Calculated properties

## B11 TiAg in #129, +2.25% [001] uniaxial strain
PET-MAD-S 1.6 (machine-learned potential) results
volume: 17 Å^3/atom
observed: unstrained TiAg (P4/mmm): volume = 17.17 Å³/atom (diffraction)

## C2 Cu1 N2 S2 in #2, (010) plane strained biaxially by +2%, remaining dimensions unchanged
vdW-DF-cx results
D(E) averaged from about 0.2 eV below to about 0.2 eV above E<sub>F</sub>: 0.287 states/eV per atom
strain energy per atom: 1.058 meV per atom
half-trace of the in-plane stress tensor (compression negative): 0.532 GPa

## C1 K1 O2 in #12
DFT (r2SCAN) results
density: 2.292 g/cm³
average distance from each atom to its closest neighbor: 1.630 Å
lattice parameter along the a axis: 10.06 Å
lattice constant b: 5.595 Å
c: 4.278 Å
lattice parameter β (conventional cell): 90.04 deg

## Hg-1223 (HgBa<sub>2</sub>Ca<sub>2</sub>Cu<sub>3</sub>O<sub>8</sub>)
DFT (LDA) results
volume: 14 Å^3/atom

## B2 YAu
DFT (LDA) results
D(E) averaged from about 0.2 eV below to about 0.2 eV above E<sub>F</sub>: 0.617 states/eV per atom
average Fermi velocity: 6.048 10⁵ m/s

## Ba1 Ge3 O9 Sn1 in #188, at 16 gigapascals
DFT (PBEsol) results
direction-averaged hole mass m<sub>h</sub> (harmonic mean): 3.123 m₀

## silver chromium disulfide in #160
DFT (PBEsol) results
theoretical bandgap energy: 0.5 eV

## beta-tridymite SiO2 in P63/mmc, +1.6% biaxial strain in the (10-10) plane, other dimensions held
non-SCC DFTB (tight binding) results
strain energy per atom: 9.215 meV per atom
half-trace of the in-plane stress tensor (compression negative): 5.515 GPa

## ordered In<sub>0.5</sub>Ga<sub>0.5</sub>P<sub>0.5</sub>As<sub>0.5</sub> in #160, under biaxial strain of -1.5% in the (0001) plane
DFT (LDA) results
lattice parameter along the a axis: 3.974 Å
c: 20.13 Å
density: 5.254 g/cm³
average distance from each atom to its closest neighbor: 2.435 Å
shortest P–X distance (X in the first shell): 2.403 Å
maximum distance from P to its first-shell neighbors: 2.519 Å

## Ni1 Pd2 Pt1 Si4 in #6
DFT (LDA) results
volume: 14 Å^3/atom

## Co1 Mg2 O8 Ta2 in #15
DFT (r2SCAN) results
magnetic moment: 0.2 μB/atom

## B2 C2 Hg1 Li1 in #164
vdW-DF-cx results
remark: doubtful: it includes the strain energy of another functional's geometry
E<sub>form</sub>: 0.0 eV/atom

## ordered W<sub>0.25</sub>Mo<sub>0.75</sub>S<sub>0.75</sub>Se<sub>1.25</sub> in #156
PBE+D3(BJ) results
electron band mass: 0.64 m₀

## Be1 Co2 Si1 in #225, same cell size and shape as MnCo<sub>2</sub>Si
DFT (PBEsol) results
magnetic moment: 0.0 μB/atom

## SnSi5Ge6 in P-4m2, +2.25% shear strain between [110] and [001]
GFN1-xTB (tight binding) results
remark: doubtful: the gap is so narrow that the bands may be inverted
direction-averaged hole mass m<sub>h</sub> (harmonic mean): 0.168 m₀

## Cd1 In2 in #225
SevenNet-0 (machine-learned potential) results
remark: without LO-TO splitting
highest optical phonon frequency at Γ: 102 cm⁻¹